Q: What does mBEEF give for BaSr2Pb2Nb4O15 (P3m1) (remark: doubtful: it includes the strain energy of another functional's geometry)?
A: The mixing energy relative to Ba₃Pb₂Nb₄O₁₅ and Sr₃Pb₂Nb₄O₁₅ in the P3m1 structure is -4.313 meV per atom.

Task: estimate the HISS result for the (112̄0) surface plane of In₄NP₃ (P3m1, trigonal) (4.0 Å film).
Answer: ionization potential 6.24 eV

Task: estimate the r2SCAN result for a neutral missing Cl atom (v_{Cl}) (next to 1 Mn) in NaTl₂MnCl₆ (I4/m, tetragonal) (30-atom cell).
Answer: total magnetic moment per cell 13 μB and largest single-site spin moment (m_max) 4.388 μB

Task: estimate the PBEsol result for the (100) surface plane of Co₂NiAg (I4/mmm, tetragonal) (7.1 Å film).
Answer: mean nearest-neighbour (NN) spacing 2.406 angstrom, film thickness measured between the outermost atomic centers 6.069 angstrom and minimum atomic pair distance r_min 2.313 angstrom

Q: What does LDA give for the (100) surface plane of CeOs₂Si₂ (I4/mmm, tetragonal) (4.2 Å film)?
A: The work function φ is 4.46 eV.

Task: estimate the r2SCAN result for Cr₄AgZnTe₈ (F4̄3m, cubic).
Answer: electronic density of states near the Fermi level (within about 0.4 eV) 0.260 states/eV per atom, spin polarization around the Fermi energy 27.49 % and largest single-site spin moment (m_max) 3.261 μB

Task: estimate the GAM result for Sc₄PdZnGa₂ (R3̄m, rhombohedral).
Answer: electronic density of states near the Fermi level (within about 0.2 eV) 0.639 states/eV per atom

Q: What does rev-vdW-DF2 give for a neutral missing S atom (v_{S}) (site 5 of 7) in TaSn₃S₇Se (P3m1, trigonal) (36-atom cell, from the pure elements) (remark: doubtful: it includes the strain energy of another functional's geometry)?
A: The E_form is 1.43 eV.

Task: estimate the LDA result for NbAu₄ (R3̄m, rhombohedral).
Answer: electronic density of states near the Fermi level (within about 0.2 eV) 0.494 states/eV per atom

Q: What does PBEsol+DMFT give for the (100) surface plane of BaDy₂NiO₅ (Immm, orthorhombic) (5.6 Å film)?
A: The long-time d-shell moment in the paramagnet (maximum over sites) is 1.869 μB and the max. instantaneous d moment is 1.916 μB.

Task: estimate the r2SCAN+D3(BJ)-ATM result for Cd substituting for Nb in monoclinic AlNbO4 (C2/m) (1 in 6).
Answer: total magnetic moment per cell 3 μB and largest single-site spin moment (m_max) 1.011 μB

Q: What does PBEsol give for an Au-for-Ni substitution (Au_{Ni}) in NiHfP₂ (P4/nmm, tetragonal) (1 in 8)?
A: The electronic density of states near the Fermi level (within about 0.4 eV) is 0.452 states/eV per atom.

Q: What does HISS give for an atomically thin sheet of Bi₂Sb₂Ga₂Te₉ (C2/m, monoclinic) (2 layers) (remark: doubtful: this k-mesh is coarse for a metal)?
A: The EA is 4.68 eV.

Q: What does r2SCAN give for a neutral missing P atom (v_{P}) in La₈SbP₃Te₄ (R3̄m, rhombohedral) (32-atom cell, from the pure elements)?
A: The E_form is 4.59 eV.

Q: What does r2SCAN+rVV10 give for a Ni-for-Ga substitution (Ni_{Ga}) in β-GaSe (1 in 16)?
A: The total magnetic moment per cell is 1 μB and the largest single-site spin moment (m_max) is 0.809 μB.

Task: estimate the LAK result for scheelite ScVO₄.
Answer: theoretical widest gap in the density of states around E_F 3.009 eV and theoretical energy gap between occupied and unoccupied states 3.009 eV
When ScVO4 (I41/amd) is measured, the optical gap is 3.49 eV (77 K, lowest band of the luminescence excitation spectrum).

Task: estimate the AM05 result for the (101) surface of scheelite-type YVO4 (I41/a) (13.7 Å film).
Answer: theoretical VBM–CBM gap 3.08 eV
Measurements on bulk YVO4 (I41/amd) find a band gap of 3.7 eV (phosphor host, Eu activated).

Task: estimate the WC result for the (112̄0) surface plane of Co₄PdNi (P6̄m2, hexagonal) (5.1 Å film).
Answer: magnetic moment 1.36 μB/atom

Q: What does HSE03 give for the (001) surface plane of NbV₂Ga₂ (C2/m, monoclinic) (9.7 Å film) (remark: doubtful: it includes the strain energy of another functional's geometry)?
A: The surface energy γ is 1.64 J/m2.

Q: What does r2SCAN+SOC give for the (111) surface plane of In₃Sn (Pm3̄m, cubic) (13.6 Å film) (remark: doubtful)?
A: The electronic density of states near the Fermi level (within about 0.2 eV) is 0.520 states/eV per atom.

Q: What does PBEsol give for an O-for-F substitution (O_{F}) (site 2 of 3) in SbAuF₆ (P1̄, triclinic) (1 in 24)?
A: The length of lattice vector a is 5.328 angstrom, the cell length b is 5.694 angstrom, the length of lattice vector c is 5.995 angstrom, the average distance from the dopant site to its 2 nearest neighbors is 1.928 angstrom and the relative change in mean atomic volume is -5.331 %.

Q: What does SOGGA give for the (001) surface plane of ordered Zr₀.₄Ti₀.₆C (Immm, orthorhombic) (7.9 Å film) (remark: doubtful: it includes the strain energy of another functional's geometry)?
A: The surface energy γ is 3.57 J/m2.

Q: What does LDA give for the (110) surface of MgCuP (F-43m) (6.1 Å film)?
A: The EA is 4.13 eV.

Task: estimate the HSE12 result for an Au-for-Ag substitution (Au_{Ag}) in Ti₄AgC₃ (P6₃/mmc, hexagonal) (16.7% Au).
Answer: electronic density of states near the Fermi level (within about 0.4 eV) 0.254 states/eV per atom

Task: estimate the PBEsol+D3 result for In substituting for Ga (next to 1 As and 3 P) in Ga3P2As (P63mc) (1 in 24) (remark: doubtful: it includes the strain energy of another functional's geometry).
Answer: substitution energy 0.48 eV

Task: estimate the HSE06 result for InGa₂NAs₂ (P1, triclinic).
Answer: theoretical VBM–CBM gap 0.00 eV

Q: What does optB86b-vdW give for Cu2Ta3NbSb6 (Fmm2) (remark: doubtful: it includes the strain energy of another functional's geometry)?
A: The mixing energy relative to CuNb₂Sb₃ and CuTa₂Sb₃ in the P4̄m2 structure is -0.864 meV per atom.

Q: What does r2SCAN+SOC give for the (101) surface plane of Ru₂CuAl₃ (P4/mmm, tetragonal) (11.4 Å film)?
A: The electronic density of states near the Fermi level (within about 0.2 eV) is 0.399 states/eV per atom.

Q: What does r2SCAN+D4 give for ordered In₀.₆Al₀.₄P (Cm, monoclinic)?
A: The atomic volume is 23.3 Å³/atom.

Q: What does rMS-RPBEl give for an In-for-Cd substitution (In_{Cd}) (next to 3 S and 1 Se) in Cd₆S₄SeTe (R3, rhombohedral) (1 in 12) (remark: doubtful: the moment doesn't fit the electron count, so bands are partly filled on this k-mesh)?
A: The theoretical widest gap in the density of states around E_F is 0.578 eV and the theoretical energy gap between occupied and unoccupied states is 0.000 eV.

Task: estimate the r2SCAN result for an In-for-Ge substitution (In_{Ge}) in Li₂BaCd₂Ge₂ (R3̄m, rhombohedral) (1 in 8).
Answer: substitution energy 0.58 eV

Task: estimate the r2SCAN-L result for the (100) surface plane of ScNi₂Al₂ (P4/nmm, tetragonal) (7.6 Å film).
Answer: electronic density of states near the Fermi level (within about 0.2 eV) 0.562 states/eV per atom